DFT results

1. Y-Au-Ag compound Y3Au2Ag3 [P-62m, No. 189], +2% uniaxial strain parallel to [11-20]: PBEsol atomic volume 22.0 Å^3/atom
2. tantalum phosphide TaP [Fm-3m, No. 225]: PET-OMat-S (machine-learned potential) atomic volume 16.2 Å^3/atom
3. Hf-Nb compound HfNb11 [Immm, No. 71]: r²SCAN atomic volume 18.3 Å^3/atom
4. C4H4GaI3N2 [P-1, No. 2], under an applied pressure of 4 GPa: LDA atomic volume 14.9 Å^3/atom; vs experiment: C4H4GaI3N2 (P-1) at ambient pressure: volume 19.56 Å³/atom (123 K, diffraction)
5. barium strontium molybdenum oxide Ba2SrMoO6 [Fm-3m, No. 225]: MS-PBEl atomic volume 16.3 Å^3/atom
6. SnSi3C2Ge2 [Cm, No. 8]: PET-OMat-S (machine-learned potential) atomic volume 16.5 Å^3/atom
7. Sc-Ir-Ni-Pt compound Sc2IrNi2Pt [P-1, No. 2]: PET-OMat-S (machine-learned potential) atomic volume 15.4 Å^3/atom
8. Mo2Ni2Si3Ge [P4mm, No. 99]: r2SCAN+rVV10 atomic volume 12.8 Å^3/atom
9. PbCu4SiS4Se2 [Cm, No. 8]: PBEsol atomic volume 19.8 Å^3/atom
10. Ti2WMoSe8 [Cm]: rVV10 atomic volume 22.0 Å^3/atom
11. barium copper oxide BaCu3O4 [Cmmm, No. 65], +0.75% uniaxial strain parallel to [001]: MACE-MPA-0 (machine-learned potential) atomic volume 15.7 Å^3/atom; vs experiment: unstrained BaCu3O4 (Cmmm): volume 14.97 Å³/atom (diffraction)
12. Sr-Ni-Pd compound Sr2NiPd [P6_3/mmc, No. 194]: MACE-MPA-0 (machine-learned potential) atomic volume 31.0 Å^3/atom
13. B2CSe [I-42d, No. 122]: SevenNet-0 (machine-learned potential) atomic volume 9.9 Å^3/atom
14. BI3 [P6_3/m, No. 176], under an applied pressure of 2 GPa: r2SCAN+D3(BJ) atomic volume 33.1 Å^3/atom; vs experiment: BI3 (P63/m) at ambient pressure: volume 38.48 Å³/atom (diffraction)
15. lead tin oxide Pb3SnO [Pm-3m, No. 221]: r²SCAN atomic volume 25.7 Å^3/atom
16. anti-CdI2-type Ti2O, +0.5% uniaxial strain parallel to [0001]: GFN1-xTB (tight binding) atomic volume 12.6 Å^3/atom
17. Ti-Fe compound Ti2Fe [I4/mmm, No. 139], biaxially strained by +1% in the (110) plane: PET-OMat-S (machine-learned potential) atomic volume 14.3 Å^3/atom
18. MgGeZnSe3 [P3m1, No. 156], under an applied pressure of 1.5 GPa: WC atomic volume 19.8 Å^3/atom
19. lutetium gold arsenide LuAu3As2 [C2/m, No. 12], under an applied pressure of 10 GPa: PBEsol atomic volume 17.9 Å^3/atom
20. iron iridium silicide Fe3Ir4Si [I4/mmm, No. 139]: HSE06 atomic volume 13.4 Å^3/atom
21. PdPtSi2 [P4mm], +0.5% uniaxial strain along [100]: r²SCAN atomic volume 14.4 Å^3/atom
22. Ru2BaSiP [I4mm, No. 107]: PBEsol atomic volume 19.3 Å^3/atom
23. Al6GaNAs6 [Cm, No. 8]: r²SCAN atomic volume 20.5 Å^3/atom
24. SrLa4Mg [P4/mmm]: HISS atomic volume 39.9 Å^3/atom
25. Nb-Cu-Al compound Nb5CuAl4 [P4/mmm, No. 123]: BEEF-vdW atomic volume 16.5 Å^3/atom
26. orthorhombic antiperovskite Ca3SiO [Pnma, No. 62], biaxially strained by +1% in the (010) plane: PBEsol atomic volume 20.6 Å^3/atom; vs experiment: unstrained Ca3SiO (Pnma): volume 20.98 Å³/atom (diffraction)
27. La-Pt-Zn-Ga compound LaPt4ZnGa2 [R-3m, No. 166]: vdW-DF2 atomic volume 20.0 Å^3/atom
28. rocksalt HgO [Fm-3m, No. 225]: rev-vdW-DF2 atomic volume 14.6 Å^3/atom; vs experiment: HgO (Imm2): volume 16.13 Å³/atom (diffraction)
29. strontium molybdenum oxide Sr3MoO6 [P2_1/c, No. 14]: r²SCAN atomic volume 14.8 Å^3/atom
30. Cd2Mg4STe5 [P3m1, No. 156]: PET-MAD-S 1.6 (machine-learned potential) atomic volume 25.5 Å^3/atom
31. Ag2BaSiS3Se [P1, No. 1]: SG4 atomic volume 22.8 Å^3/atom
32. C2H7N3O2 [P-1, No. 2]: MACE-MPA-0+D3(BJ) (machine-learned potential) atomic volume 8.7 Å^3/atom; vs experiment: volume 7.98 Å³/atom (293 K, diffraction)